First-principles data

* rhombohedral lanthanum tungsten oxide La<sub>6</sub>WO<sub>12</sub> (R-3): hybrid DFT (HSE06) computed least direct gap 4.75 eV, density 6.64 g/cm³, energy above competing phases -7 meV/atom
* hexagonal La2O3 (P-3m1): r2SCANh computed least direct gap 5.16 eV, computed band gap with spin-orbit coupling 5.03 eV, density 6.61 g/cm³, energy above competing phases -471 meV/atom [experimental value: band gap = 5.7 eV, density = 6.51 g/cm³ (hexagonal, X-ray); La2O3 (C-form, Ia-3): optical gap = 5.6 eV (film, onset of strong absorption, UV absorption edge)]
* BaPbTeO6 (P312): hybrid DFT (HSE06) computed least direct gap 3.41 eV
* monoclinic Bi<sub>3</sub>SbTe<sub>6</sub> (P2<sub>1</sub>/m): hybrid DFT (HSE06) computed least direct gap 0.98 eV, computed band gap with spin-orbit coupling 0.54 eV, density 6.89 g/cm³, energy above competing phases 32 meV/atom
* Ruddlesden-Popper Sr2TiO4 (I4/mmm): hybrid DFT (HSE06) computed least direct gap 3.71 eV, computed band gap with spin-orbit coupling 3.52 eV [experimental value: band gap = 3.52 eV (powder, 295 K, diffuse reflectance)]
* Rb2AgLuF6 (I4/m): hybrid DFT (HSE06) computed least direct gap 5.26 eV, computed band gap with spin-orbit coupling 4.95 eV, density 5.03 g/cm³, energy above competing phases -1 meV/atom
* rhombohedral strontium zirconium nitride SrZrN<sub>2</sub> (R-3m): hybrid DFT (HSE06) computed least direct gap 1.73 eV
* La2HgS4 (C2/m): hybrid DFT (HSE06) computed least direct gap 3.12 eV
* rhombohedral TiSn(BO<sub>3</sub>)<sub>2</sub> (R-3): hybrid DFT (HSE06) computed least direct gap 3.43 eV, computed band gap with spin-orbit coupling 3.34 eV, density 4.22 g/cm³, energy above competing phases 77 meV/atom
* trigonal scandium indium oxide Sc<sub>4</sub>In<sub>2</sub>O<sub>9</sub> (P-3c1): PBE0 computed least direct gap 6.20 eV, computed band gap with spin-orbit coupling 6.19 eV, density 5.11 g/cm³, energy above competing phases 46 meV/atom
* tetragonal Li<sub>2</sub>CaGeO<sub>4</sub> (I-42m): hybrid DFT (HSE06) computed least direct gap 6.29 eV
* trigonal titanium niobium oxide TiNb<sub>2</sub>O<sub>6</sub> (P321): hybrid DFT (HSE06) computed least direct gap 0.36 eV
* pyrochlore Lu<sub>2</sub>Sn<sub>2</sub>O<sub>7</sub>: hybrid DFT (HSE06) computed least direct gap 4.42 eV, computed band gap with spin-orbit coupling 4.40 eV
* tetragonal indium sulfide InS (I4/mmm): hybrid DFT (HSE06) computed least direct gap 1.67 eV [experimental value: InS (orthorhombic, Pnnm): smallest direct gap = 2.58 eV (single crystal, 10 K, optical absorption)]
* hexagonal ZnTe (P6<sub>3</sub>mc): hybrid DFT (HSE06) computed least direct gap 2.35 eV [experimental value: ZnTe (P63mc): band gap = 2.3 eV (nanostructure, micro-photoluminescence of single nanowires at room temperature)]
* Ba3CrO6 (Cmc21): hybrid DFT (HSE06) computed least direct gap 1.86 eV, computed band gap with spin-orbit coupling 1.85 eV
* palmierite-type Ba<sub>3</sub>Nb<sub>2</sub>O<sub>8</sub>: hybrid DFT (HSE06) computed least direct gap 6.22 eV, computed band gap with spin-orbit coupling 6.14 eV
* rhombohedral sodium barium ruthenium oxide NaBa<sub>3</sub>RuO<sub>6</sub> (R-3c): hybrid DFT (HSE06) computed least direct gap 2.95 eV
* tetragonal Ga<sub>2</sub>TeS<sub>2</sub> (I4<sub>1</sub>md): hybrid DFT (HSE06) computed least direct gap 3.17 eV
* rhombohedral MgSiF<sub>6</sub> (R-3): hybrid DFT (HSE06) computed least direct gap 10.41 eV
* monoclinic calcium niobium oxide Ca<sub>4</sub>Nb<sub>2</sub>O<sub>9</sub> (P2<sub>1</sub>/c): hybrid DFT (HSE06) computed least direct gap 5.07 eV, computed band gap with spin-orbit coupling 5.03 eV, density 4.25 g/cm³, energy above competing phases -37 meV/atom
* Ga3AsTeSe2 (Cm): hybrid DFT (HSE06) computed least direct gap 0.82 eV
* orthorhombic sodium thallium sulfide NaTlS<sub>3</sub> (Cmc2<sub>1</sub>): hybrid DFT (HSE06) computed least direct gap 1.74 eV
* monoclinic zinc titanium niobium oxide ZnTiNb<sub>2</sub>O<sub>8</sub> (P2): hybrid DFT (HSE06) computed least direct gap 4.26 eV, computed band gap with spin-orbit coupling 4.16 eV